Measurements on bulk TiS3 (P21/m) find a band gap of 1.07 eV (optical absorption).
Task: estimate the HSE06 result for an atomically thin sheet of TiS₃ [P2₁/m, no. 11] (layer number N = 1).
Answer: computed smallest direct gap 1.125 eV

Task: estimate the PBE result for tetragonal Cu₃Ba₂YO₆ (101) (t_film = 11.1 Å).
Answer: density of states within about 0.2 eV of the Fermi energy 0.426 states/eV per atom

Task: estimate the PBEsol0 result for ordered Si₀.₅Ge₀.₅ (112̄0) [P3m1, no. 156] (hydrogen-terminated film, 6.0 Å thick).
Answer: electron affinity χ 2.7 eV

Q: What does r²SCAN give for an atomically thin sheet of ordered Al₀.₅Ga₀.₅Te?
A: The electron affinity χ is 3.5 eV.

Q: What does PBEsol give for Cr₃Ag₂S₆Te [P6̄2m, no. 189]?
A: The lattice parameter a is 5.388 Å, the cell length c is 7.928 Å, the ρ is 5.763 g/cm3, the average nearest-neighbor distance ⟨d_NN⟩ is 2.349 Å and the average bond length from S to its 3 closest atoms is 2.277 Å.

Q: What does PBEsol+D3(BJ) give for an atomically thin sheet of Sb₃GaSeS₃Te₂ [Cm, no. 8] (layer number N = 1) (remark: doubtful)?
A: The electron affinity χ is 5.0 eV.

Task: estimate the PBEsol result for GaCo₃ (0001) [P6₃/mmc, no. 194] (t_film = 4.0 Å).
Answer: net spin moment 1.1 μ_B/atom

Q: What does SevenNet-0 (machine-learned potential) give for a neutral Nb antisite on the Se site (NbSe) in WNbS₃Se [P3m1, no. 156] (+2% biaxial (0001) strain, 24-atom supercell, elemental reference states) (remark: doubtful: it includes the strain energy of another functional's geometry)?
A: The ΔE_f is 1.8 eV.

Q: What does PBEsol give for M'-TaYO₄ (010) [P2/c, no. 13] (t_film = 5.4 Å)?
A: The average nearest-neighbor distance ⟨d_NN⟩ is 1.943 Å, the film thickness (nucleus to nucleus) is 4.522 Å and the shortest interatomic distance is 1.838 Å.

Q: What does SevenNet-l3i5 (machine-learned potential) give for I at the S position (IS) in ZnGeCS [I2₁2₁2₁, no. 24] (1-in-8 replacement)?
A: The substitution energy E_sub is 1.5 eV.

Q: What does PBE give for Si at the As position (SiAs) (site 5 of 5) in Al₄Ga₂PAs₅ [P3m1, no. 156] (1-in-15 replacement) (remark: doubtful: it includes the strain energy of another functional's geometry)?
A: The substitution energy E_sub is 2.1 eV.

Q: What does PW91 give for C at the N position (CN) (next to 3 Nb and 3 Ta) in Nb₂TaN₃ [P6̄m2, no. 187] (C doping level: 16.7%)?
A: The density of states within about 0.4 eV of the Fermi energy is 0.262 states/eV per atom.

Task: estimate the revTPSS result for Mn₂Ba₂OSe₂F₂ (100) [I4/mmm, no. 139] (t_film = 4.2 Å).
Answer: maximum spin magnetic moment on a single atom 4.320 μ_B

Task: estimate the PBEsol result for Pd₄Pt₂GeSi₂ (110) [Amm2, no. 38] (t_film = 6.9 Å).
Answer: workfunction 4.7 eV

Task: estimate the PBEsol result for ordered Hf₀.₅Zr₀.₅O₂ (100) [Pmmn, no. 59] (t_film = 5.4 Å).
Answer: ionization potential 4.7 eV

Task: estimate the PBE result for an atomically thin sheet of ScSbSe₂S (remark: doubtful).
Answer: electron affinity χ 3.7 eV

Q: What does PET-OMat-S (machine-learned potential) give for a neutral Co vacancy (VCo) (site 1 of 2) in NiCo₂Fe [I4̄m2, no. 119] (32-atom host supercell, chemical potentials taken from the elemental phases)?
A: The ΔE_f is 1.8 eV.

Task: estimate the MACE-MPA-0 (machine-learned potential) result for a neutral W vacancy (VW) in WNbSe₄ [P6̄m2, no. 187] (24-atom host supercell, chemical potentials taken from the elemental phases) (remark: doubtful: it includes the strain energy of another functional's geometry).
Answer: ΔE_f 2.9 eV

Q: What does RPBE give for a (111) film of AuBi2 (about 8 Å thick)?
A: The density of states within about 0.2 eV of the Fermi energy is 0.436 states/eV per atom.

Task: estimate the HSEsol result for PtPdS₂ (100) [P2/m, no. 10] (t_film = 21.4 Å) (remark: doubtful: the step to a band edge, which was taken from another method's bands, may not hold here).
Answer: computed E_g 1.1 eV

Task: estimate the PBE result for In at the Co position (InCo) (4-fold site) in Co₃O₄ [I4₁/amd, no. 141] (1-in-12 replacement) (remark: doubtful: the cells may be in different spin or electronic states, so their differences needn't come from the stated change).
Answer: net magnetic moment of the simulation cell (spin only) 8.012 μ_B and maximum spin magnetic moment on a single atom 2.314 μ_B

Q: What does PBE give for NbTiGe₄ (110) [F222, no. 22] (t_film = 6.5 Å)?
A: The workfunction is 4.5 eV.

Measurements on GaSe (phase not stated) find an ionisation energy of 5.4 eV.
Q: What does PBE+D3 give for a sheet of beta-GaSe [P63/mmc] (2 layers)?
A: The ionization potential is 5.5 eV.

Q: What does PBEsol give for GeHfSiO₆ [P2, no. 3] (remark: doubtful: the cell and its end members may not have kept one structure)?
A: The formation energy referenced to the C222 phases of GeSi₂O₆ and GeHf₂O₆ is -2.774 meV atom⁻¹.

Task: estimate the PBE+D3(BJ) result for a neutral Nb vacancy (VNb) in WNbS₄ [P6̄m2, no. 187] (calculated in a cell of 24 atoms).
Answer: density of states within about 0.4 eV of the Fermi energy 0.279 states/eV per atom

Task: estimate the PET-MAD-S 1.6 (machine-learned potential) result for WNbGe₂Si₂ [C2/m, no. 12].
Answer: Hill-averaged shear modulus G_H 144.5 GPa, modulus of elasticity (Hill average) 334.8 GPa, Voigt-Reuss-Hill Poisson ratio ν_VRH 0.158, polycrystalline longitudinal sound velocity 6.300 km/s, transverse elastic wave velocity in the polycrystal 4.014 km/s and Θ_D (elastic) 535.6 K

Experimentally, undoped Ta2O5 (phase not stated) has a band gap of 3.9 eV.
Q: What does PBEsol give for a neutral O vacancy (site 1 of 3) in Ta2O5 [Cmmm] (under -1% of biaxial strain in the (001) plane, 28-atom cell) (remark: doubtful: the moment doesn't fit the electron count, so bands are partly filled on this k-mesh)?
A: The computed widest band gap in the vicinity of the Fermi level is 2.343 eV and the computed energy separation between the highest filled and lowest empty states is 0.000 eV.

Q: What does MACE-MPA-0 (machine-learned potential) give for SrCsCl₃ [Cmcm, no. 63]?
A: The min. optical phonon freq. at Γ (imag. as negative) is 32.82 cm-1.

Task: estimate the AM05 result for Si5C3Ge2 [P3m1].
Answer: density of states within about 0.4 eV of the Fermi energy 0.225 states/eV per atom

Task: estimate the PET-OMat-S (machine-learned potential) result for GaRu₂P (100) [P2₁, no. 4] (t_film = 14.1 Å).
Answer: γ_surf 1.9 J m-2

Q: What does PBE give for MnP-type ZrTe (100) (t_film = 14.8 Å)?
A: The γ_surf is 1.3 J m-2.

Experiment gives bulk CoP2 (P21/c) a band gap of 0.34 eV (powder, temperature dependence of resistivity).
Task: estimate the PBEsol result for CoP₂ (100) [P2₁/c, no. 14] (t_film = 10.1 Å) (remark: doubtful: the gap is so narrow that the bands may be crossed or inverted).
Answer: computed E_g 0.1 eV